{"formula": "monoclinic TaMo2ReS8", "sg": "P2/m", "xc": "PET-OMat-S (machine-learned potential)", "remark": "doubtful: it includes the strain energy of another functional's geometry", "formation energy from the elements [eV per atom]": -0.60}
{"formula": "monoclinic In2HfWO7", "sg": "Cm", "xc": "LAK", "remark": "doubtful: it includes the strain energy of another functional's geometry", "formation energy from the elements [eV per atom]": -2.36}
{"formula": "orthorhombic ZrTiNb2Si4", "sg": "Pmm2", "xc": "r2SCAN", "theoretical density [g/cm3]": 5.641, "average nearest-neighbour interatomic distance [Å]": 2.607, "lattice parameter along the a axis [Å]": 3.643, "b lattice parameter [Å]": 7.542, "lattice parameter c [Å]": 4.684, "average first-shell bond length around the Nb site [Å]": 2.770}
{"formula": "rhombohedral Cd2SnGeO6", "sg": "R3", "xc": "HSE06@PBE", "theoretical energy gap [eV]": 2.58}
{"formula": "Bi2FeAlO6", "sg": "R3", "case": "+3% biaxial strain in the (0001) plane", "xc": "LDA", "remark": "not the ground state", "net magnetization [μB/atom]": 0.50}
{"formula": "MgZn2O3", "sg": "P3m1", "case": "-0.75% biaxial strain in the (0001) plane", "xc": "r2SCAN", "strain along the (0001) plane normal [%]": 0.764}
{"formula": "cubic Cs3Sr", "sg": "Pm-3m", "case": "in the Rb3Sr lattice", "xc": "SCAN", "theoretical energy gap [eV]": 0.00}
{"formula": "orthorhombic NbW2MoSe8", "sg": "Imm2", "case": "+1.5% biaxial strain parallel to (010)", "xc": "PBE+D3(BJ)", "V/N [A^3/atom]": 20.5}
{"formula": "15R-SiC", "xc": "PBE", "V/N [A^3/atom]": 10.5, "measured": "SiC (P3m1): volume 10.34 Å³/atom (diffraction)"}
{"formula": "α-LiBO2", "case": "-0.5% biaxial strain parallel to (001)", "xc": "r2SCAN", "lattice parameter along the a axis [Å]": 5.799, "b lattice parameter [Å]": 4.335, "lattice parameter c [Å]": 6.403, "theoretical density [g/cm3]": 2.254, "average nearest-neighbour interatomic distance [Å]": 1.493, "minimum first-shell distance around Li [Å]": 1.927, "measured": "LiBO2 (monoclinic, infinite BO2 chains, P21/c): a = 5.853, b = 4.346 Å (single crystal, P2_1/c setting, single-crystal XRD, on the paper's own axes); unstrained LiBO2 (P21/c): density 2.18 g/cm³"}
{"formula": "monteponite (CdO)", "xc": "PBE+D3(BJ)", "formation energy from the elements [eV per atom]": -1.07, "measured": "formation enthalpy -258.4 kJ/mol (298 K, Kubaschewski thermochemical tables)"}
{"formula": "tetragonal RbLaRu2O6", "sg": "P4/mmm", "xc": "PBE", "theoretical energy gap [eV]": 0.00}
{"formula": "hexagonal GaP", "case": "uniaxial [1-100] strain of +0.5%", "xc": "HSE06@PBE", "theoretical smallest direct gap [eV]": 2.105, "measured": "GaP (P63mc): band gap 2.19 eV (nanostructure, film, 10 K, photoluminescence excitation)"}
{"formula": "CaZnAsI", "sg": "R3m", "xc": "HSE06@PBE", "theoretical smallest direct gap [eV]": 1.829}
{"formula": "orthorhombic NbO2F", "sg": "Amm2", "xc": "r2SCAN", "remark": "doubtful: it includes the strain energy of another functional's geometry", "formation energy from the elements [eV per atom]": -2.84}
{"formula": "Mo3B", "sg": "Cmcm", "xc": "MACE-MPA-0 (machine-learned potential)", "remark": "without LO-TO splitting", "ω_max(Γ) [cm^-1]": 451}
{"formula": "tetragonal BaMnSbBi", "sg": "I4/mmm", "xc": "PBE", "net magnetization [μB/atom]": 0.00}
{"formula": "orthorhombic Zr4NbO10", "sg": "Immm", "xc": "r2SCAN", "theoretical energy gap [eV]": 0.00}
{"formula": "tetragonal KBiGe2O6", "sg": "I-42m", "xc": "r2SCAN", "theoretical density [g/cm3]": 7.454, "average nearest-neighbour interatomic distance [Å]": 2.029, "lattice parameter along the a axis [Å]": 5.315, "lattice parameter c [Å]": 7.718, "average nearest-neighbor distance at the 6-coordinate Ge site [Å]": 1.910}
{"formula": "trigonal Zr3CN2", "sg": "P-3m1", "case": "+1% biaxial strain parallel to (0001)", "xc": "SevenNet-0 (machine-learned potential)", "energy difference ΔE with respect to the unstrained lattice [meV atom⁻¹]": 2.963, "average in-plane normal stress (+ tensile, − compressive) [GPa]": 3.719}
{"formula": "cubic TiSi2", "sg": "Fm-3m", "xc": "r2SCAN", "V/N [A^3/atom]": 17.4, "measured": "TiSi2 (Fddd): volume 14.14 Å³/atom (diffraction)"}
{"formula": "tetragonal AgSbF2Br2", "sg": "P4mm", "case": "-1% biaxial strain parallel to (001)", "xc": "LDA", "remark": "doubtful: it relaxed to a cell whose proportions differ from the given one's by over 8%", "DOS near EF (about ±0.2 eV) [states/eV per atom]": 0.097, "energy difference ΔE with respect to the unstrained lattice [meV atom⁻¹]": 1.007, "average in-plane normal stress (+ tensile, − compressive) [GPa]": -0.932}
{"formula": "CsMgCl3", "sg": "R-3m", "xc": "MACE-MPA-0 (machine-learned potential)", "formation energy from the elements [eV per atom]": -2.07}
{"formula": "Zr3Ni3Sb4", "sg": "I-43d", "case": "at 2.5 GPa", "xc": "LDA", "theoretical smallest direct gap [eV]": 0.705}